Calculated properties

crystal & symmetry & functional & remark & result & experimental value \\
\hline
CuFeSe2 & P-42m & RPBE & - & Fe spin moment 2.97 μ_B & - \\
orthorhombic FeYO₃ & - & r2SCAN+U & - & Fe spin moment 3.94 μ_B & - \\
inverse Heusler GaCoFe₂ & - & r2SCAN+rVV10 & - & Fe spin moment 2.77 μ_B; Co spin moment 1.53 μ_B & - \\
kamiokite (Mo₃Fe₂O₈) & - & rev-vdW-DF2 & - & Fe spin moment 3.28 μ_B; Mo spin moment 0.06 μ_B & ordered moment = 4.61 μB (hexagonal polar, for Fe, 1.7 K, neutron powder diffraction) \\
marcasite-type FeSe₂ & Pnnm & DFT-r2SCAN & - & Fe spin moment 0.00 μ_B & - \\
Fe₅Tb₃O₁₂ & Ia3̄d & DFT-r2SCAN & 4f moments left out & Fe spin moment 3.83 μ_B & - \\
Fe3Al2Si3O12 & Ia-3d & B3LYP & - & Fe spin moment 3.55 μ_B & - \\
β-FeB & - & optB86b-vdW & - & Fe spin moment 1.18 μ_B & ordered moment = 1.1 μB (for Fe, 4 K, magnetisation) \\
γ′-Fe₄N & - & PBE0 & - & Fe spin moment 3.25 μ_B & ordered moment = 2.98 μB (γ' antiperovskite, for Fe, corner site Fe I) \\